Q: What does HSE give for K2UCl4F2 [P-1]?
A: The calculated bandgap is 3.6 eV.

Task: estimate the r2SCAN+rVV10 result for rhombohedral C60 polymer (C) [R-3m].
Answer: volume 10 A^3/atom
In experiments on it, the volume is 9.95 Å³/atom (diffraction).